DFT results

Compound & Space group & System & Theory & Result & lab value \\
\hline
ordered InAs$_{0.5}$P$_{0.5}$ (111) & P$\bar{4}$m2 & - & r2SCAN+rVV10 & surface energy γ 0.95 J/m² & - \\
LaMg$_{3}$H$_{8}$ (221) & Pm$\bar{3}$m & - & r2SCAN & work function φ 2.78 eV & - \\
Ca$_{2}$Si$_{5}$N$_{8}$ & Cc & - & HSE06 & computed electronic band gap 4.67 eV & optical gap = 4.44 eV (monoclinic) \\
KH & Fm-3m & - & r2SCAN & bulk modulus B$_{0}$ 15 GPa & bulk modulus = 15.6 GPa (powder, high-pressure X-ray diffraction) \\
SrGeSe$_{2}$ & Pmc2$_{1}$ & - & HSE06 & computed E$_{g}$ (direct) 1.21 eV & - \\
MnIrO$_{4}$ & Cmmm & - & r2SCAN & maximum local magnetic moment 2.71 μ_B; magnetisation μ$_{0M}$ 0.40 T; magnitude of the spin polarization at the Fermi level 65 %; ferromagnetic stabilization energy relative to the lowest competing magnetic order 17 meV per magnetic atom & - \\
Li$_{4}$BeF$_{6}$ & Cc & - & r2SCAN & calculated density 2.29 g/cm3; energy above the convex hull of competing phases 46 meV atom⁻¹; E$_{coh}$ 4.62 eV atom⁻¹ & - \\
Ba$_{2}$(O$_{2}$)F$_{2}$ & C2/m & - & HSE06 & computed electronic band gap 5.03 eV & - \\
CuCr2O4 & I41/amd & (110) surface & r2SCAN & surface energy γ 1.48 J/m² & - \\
Nb$_{6}$Fe$_{7}$ & R$\bar{3}$m & - & PBEsol & calculated density 8.99 g/cm3; energy above the convex hull of competing phases -3 meV atom⁻¹; D(E$_{F}$) 1.21 per eV per atom & - \\
MgZr$_{2}$Ag & P4/mmm & - & r2SCAN & maximum local magnetic moment 0.41 μ_B; magnetisation μ$_{0M}$ 0.00 T; magnitude of the spin polarization at the Fermi level 0.00 %; ferromagnetic stabilization energy relative to the lowest competing magnetic order -21 meV per magnetic atom & - \\
wurtzite-derived BeSiN$_{2}$ & - & - & r2SCAN & shear modulus G 188 GPa; Young's modulus (Y) 445 GPa & - \\
Bi$_{4}$As$_{2}$Se$_{3}$ & P$\bar{3}$m1 & - & optB86b-vdW & volume per atom 28.0 Å3/atom & - \\
Pd$_{4}$InSi & Pnma & - & r2SCAN & volume per atom 15.7 Å3/atom & - \\
hexagonal La₃CuSnSe₇ & P6₃ & - & a photovoltaic cell's simulation (drift-diffusion, with HSE06's gap and AMSET on r2SCAN's bands) & optical-to-electrical conversion efficiency under 520 nm laser irradiation 7.1 %; fill factor under 520 nm laser illumination 50 %; I$_{sc}$ per watt of incident laser power at 520 nm 92 mA/W; open-circuit voltage (V$_{OC}$) at a laser wavelength of 520 nm 1.53 V & - \\
LiSb$_{3}$O$_{4}$Cl$_{2}$ & Amm2 & - & r2SCAN+rVV10 & formation enthalpy -1.55 eV atom⁻¹ & - \\
MnCo3 & Pmmn & - & r2SCAN & maximum local magnetic moment 3.38 μ_B; magnetisation μ$_{0M}$ 2.23 T; magnitude of the spin polarization at the Fermi level 69 %; ferromagnetic stabilization energy relative to the lowest competing magnetic order 56 meV per magnetic atom & Co0.75Mn0.25 (alloy, Fm-3m): ordered moment = 0.6 μB (for Co, average moment), saturation moment per atom = 0.5 μB (magnetisation) \\
V$_{2}$SiC & P6$_{3}$/mmc & double counting: fixed, bands: pbesol, kelvin: 600 & PBEsol+DMFT at 600 K with a fixed double counting, paramagnetic & paramagnetic DMFT band gap 0.0 eV; effective mass enhancement from dynamical mean-field theory 1.19; DMFT-calculated electronic heat capacity coefficient per f.u. 6.5 mJ/(mol K²); maximum persistent local moment μ$_{loc}$ (one Cartesian component, paramagnetic DMFT) 0.10 μ_B; maximum root-mean-square z component of the instantaneous local moment in DMFT 1.77 μ_B & - \\
Th$_{3}$OsC$_{3}$ & Cmcm & - & r2SCAN & bulk modulus B$_{0}$ 135 GPa & - \\
Fe$_{2}$Si$_{3}$ & P$\bar{3}$m1 & - & r2SCAN & magnetic moment 0.00 Bohr magnetons per atom & - \\
ZrSnSb & P4/nmm & - & r2SCAN & computed electronic band gap 0.00 eV & - \\
ilmenite-type CoMnO$_{3}$ & - & - & r2SCAN & computed E$_{g}$ (direct) 0.63 eV & - \\
ordered AgIn$_{0.5}$Al$_{0.5}$Te$_{2}$ & I$\bar{4}$ & - & HSE06 & computed electronic band gap 1.51 eV & - \\
HfNiGa (10$\bar{1}$1) & P$\bar{6}$2m & spin-paired calculation & r2SCAN & surface energy γ 2.10 J/m² & - \\